tetragonal IrMn2Ti3 (P4/mmm) | r2SCAN | reflectance at a wavelength of 450 nm 54 % | reflectance at a wavelength of 550 nm 54 % | reflectance at a wavelength of 633 nm 57 % | reflectance at a wavelength of 650 nm 57 %
triclinic C12H14Cl2N2Pd (P-1) | r2SCAN+rVV10 | cell volume per atom 10 Å³ per atom; vs expt.: volume 10.49 Å³/atom (100 K, diffraction)
orthorhombic Ag5Mg7Ca (Imm2) | r2SCAN | dNN(Ag–Ag) 2.79 Å | first-neighbor distance r(Mg–Ag) 2.79 Å | first-neighbor distance r(Ca–Mg) 3.27 Å
monoclinic IrRuCa2O6 (C2/m) | r2SCAN | effective electron mass in the c direction 0.97 m₀ | electron effective mass along the b axis 1.5 m₀